Calculated properties

Chromium on the manganese site in hexagonal manganese antimonide (space group P6₃/mmc) (substituted fraction x = 1/16) was studied in GGA-PBEsol, where its energy of substitution equals 0.24 eV. The (11-20) surface of Ga2Al3PSb4 (space group R3m) (8.5 Å film) was studied in PET-OMat-S (machine-learned potential), where its E_surf equals 0.47 J m-2. trigonal ordered K₁.₅Na₀.₅CrO₄ (space group P-3m1) was studied in r²SCAN, where its a equals 5.822 angstrom and its lattice constant c equals 7.487 angstrom. In experiments on it, a = 5.857, c = 7.521 Å (diffraction). A slab cut parallel to the (110) plane of thallium arsenide TlAs (thickness of about 9 Å, with substitution of the outermost As by Bi) was studied in GGA-PBE, where its workfunction equals 3.98 eV. Within GGA-PBEsol, copper on the ruthenium site in tetragonal Co-Ru compound CoRu (space group P4/mmm) (substituted fraction x = 1/16) is found to have an a of 2.550 angstrom, a lattice constant c of 3.588 angstrom, an average bond length at the dopant site (12 nearest neighbors) of 2.559 angstrom and a relative change in volume per atom of -0.462 %. Within DFT-LDA, a 2D form of rhombohedral GeTiO₃ (space group R-3) (layer number N = 1) is found to have an energy of cleavage of 0.21 J m-2. monoclinic ScInAl₂Zn₂O₈ (space group Pm) was studied in r²SCAN, where its computed electronic band gap equals 2.87 eV. Within DFT-LDA, the (110) face of orthorhombic zirconium disilicide (space group Cmcm) (10.7 Å thick layer) (remark: doubtful: it includes the strain energy of another functional's geometry) is found to have an E_surf of 2.14 J m-2.